Simulation summary

r²SCAN predicts that Cr2MnSi6 (Fmmm, No. 69) has a largest atomic moment of 1.00 μB, a magnetisation of 0.00 T, a size of the spin polarisation at Fermi level of 0.0 % and a lead of parallel spins over the best other order of -2 meV per magnetic atom. PBE gives MgNiMn2F8 (Immm, No. 71) a largest atomic moment of 4.15 μB, a magnetisation of 0.62 T and a lead of parallel spins over the best other order of -66 meV per magnetic atom. PBE gives manganese tetraboride (Pnnm, No. 58) a largest atomic moment of 0.58 μB, a magnetisation of 0.00 T, a size of the spin polarisation at Fermi level of 0.0 % and a lead of parallel spins over the best other order of -6 meV per magnetic atom. r2SCAN+U predicts that RbFe2F6 (Fmmm, No. 69) has a largest atomic moment of 3.83 μB, a magnetisation of 0.00 T and a size of the spin polarisation at Fermi level of 0.0 %. r²SCAN predicts that Tl2Cu3O4 (I4/mmm, No. 139) (remark: the magnetic order is undecided) has a largest atomic moment of 0.54 μB, a magnetisation of 0.07 T, a size of the spin polarisation at Fermi level of 37 % and a lead of parallel spins over the best other order of -3 meV per magnetic atom. r2SCAN+rVV10 gives Cs5Fe2O6 (C2/m, No. 12) a largest atomic moment of 3.11 μB, a magnetisation of 0.00 T, a size of the spin polarisation at Fermi level of 0.0 % and a lead of parallel spins over the best other order of -95 meV per magnetic atom. r²SCAN gives CsCuNpS3 (Cmcm) a largest atomic moment of 2.98 μB and a magnetisation of 0.22 T. r²SCAN gives MnThN3 (Pm-3m) a largest atomic moment of 2.12 μB, a magnetisation of 0.00 T, a size of the spin polarisation at Fermi level of 0.0 % and a lead of parallel spins over the best other order of -139.3 meV per magnetic atom. r2SCAN+U predicts that NaMnF5 (P2_1, No. 4) (remark: the magnetic order is undecided) has a largest atomic moment of 2.43 μB, a magnetisation of 0.38 T and a lead of parallel spins over the best other order of 0.0 meV per magnetic atom. r²SCAN predicts that Y3Pb (Pm-3m, No. 221) has a largest atomic moment of 0.56 μB, a magnetisation of 0.25 T, a size of the spin polarisation at Fermi level of 42 % and a lead of parallel spins over the best other order of 33 meV per magnetic atom. r²SCAN gives Cs2AgCoF6 (Fm-3m) a largest atomic moment of 3.04 μB, a magnetisation of 0.00 T and a lead of parallel spins over the best other order of -10.7 meV per magnetic atom. r²SCAN gives Sr4Fe4O11 (Pmmm, No. 47) (remark: the magnetic order is undecided) a largest atomic moment of 3.33 μB, a magnetisation of 0.38 T, a size of the spin polarisation at Fermi level of 9 % and a lead of parallel spins over the best other order of -1.7 meV per magnetic atom. In the lab, Sr4Fe4O11 (Cmmm) shows an ordered moment of 3.55 μB (for Fe, the largest, as the other Fe site stays paramagnetic). r²SCAN gives TaMnB (Pnma) a largest atomic moment of 1.90 μB, a magnetisation of 0.00 T, a size of the spin polarisation at Fermi level of 0.0 % and a lead of parallel spins over the best other order of -5 meV per magnetic atom. r2SCAN+U predicts that CuCrF6 (R-3, No. 148) has a largest atomic moment of 2.18 μB, a magnetisation of 0.13 T and a lead of parallel spins over the best other order of -136 meV per magnetic atom. r²SCAN predicts that TiTaCrB6 (P-6m2) has a largest atomic moment of 2.19 μB, a magnetisation of 0.34 T, a size of the spin polarisation at Fermi level of 2 % and a lead of parallel spins over the best other order of 66 meV per magnetic atom. r²SCAN gives Ni2ZrS4 (Cmmm, No. 65) a largest atomic moment of 1.30 μB, a magnetisation of 0.00 T and a lead of parallel spins over the best other order of -312 meV per magnetic atom.